We ran PBE0 on Te5Se3O18 [R3, rhombohedral] and found that its calculated bandgap is 4.25 eV.
We ran BEEF-vdW on MgNiCuSn [F-43m, cubic] and found that its mean density of states in a window of roughly ±0.2 eV centred on EF is 0.306 states/eV per atom, its average vF is 8.941 10⁵ m/s, its isotropic shear modulus μ (Hill approximation) is 35.61 GPa, its Young's modulus E in the Hill approximation is 94.49 GPa, its C11 is 110.1 GPa and its C12 is 81.28 GPa.
When AgAlGeS4 [I-4, tetragonal] is calculated with DFT (PBEsol), the average volume per atom is 21.3 Å3/atom.
When Sc3Zn2Ge [P-3m1, trigonal] is calculated with MS1, the mean density of states in a window of roughly ±0.2 eV centred on EF is 0.557 states/eV per atom.
When Au2N2C2SO [Pm, monoclinic] is calculated with r²SCAN+D3(BJ) (remark: without LO-TO splitting), the highest-frequency Γ mode without LO–TO splitting is 2270 cm^-1.
We ran DFT (r2SCAN) on Sr6AlFeO2 [Fm-3m] and found that its magnetization M is 0.10 Bohr magnetons per atom.
We ran hybrid DFT (HSE06) on BaS2 [Immm, orthorhombic] (remark: doubtful: two programs disagree under PBEsol) and found that its calculated bandgap is 2.10 eV. As measured, BaS2 (C2/c) has an optical gap of 2.7 eV (give or take 0.1, taken as an indirect gap, at room temperature, from a Tauc plot of transmittance, on a polycrystalline film).
We ran DFT (r2SCAN) on Sb3Se2 [R-3m, rhombohedral] (-2.4% biaxial strain in the (0001) plane) and found that its strain along the (0001) plane normal is 3.248 %.
When Y2PtCu [Amm2, orthorhombic] is calculated with hybrid DFT (HSE06), the average volume per atom is 22.1 Å3/atom.
We ran PET-MAD-S 1.6 (machine-learned potential) on FrCs3I4 [Cmmm, orthorhombic] and found that its formation energy from the elements is -1.89 eV atom⁻¹.
When PbS2 [I4/mcm, tetragonal] (on the lattice of PbSe2) is calculated with DFT (r2SCAN), the lowest q = 0 optical phonon frequency ν_opt (minus sign if imaginary) is -65.87 cm^-1.
When Ga2AlBSb4 [P3m1, trigonal] (-1% biaxial strain in the (0001) plane) is calculated with MACE-MPA-0 (machine-learned potential), the strain energy is 1.873 meV atom⁻¹ and the avg. in-plane stress (+ = tension) is -1.129 GPa.
We ran DFT (PBEsol) on TaNiP [P63/mmc, hexagonal] (on the lattice of HfNiP) and found that its ρλ figure of merit for c-axis transport is 31.77 10⁻¹⁶ Ω m².
We ran PBEsol+D3 on Ga5AlN5As [P3m1, trigonal] and found that its formation energy from the elements is -0.43 eV atom⁻¹.
We ran PET-OMat-S (machine-learned potential) on YZrAl4 [F-43m, cubic] (remark: without LO-TO splitting) and found that its highest-frequency Γ mode without LO–TO splitting is 432 cm^-1.
We ran BLYP on BaSrAgBi [F-43m, cubic] (at 4 GPa) and found that its calculated bandgap is 0.16 eV.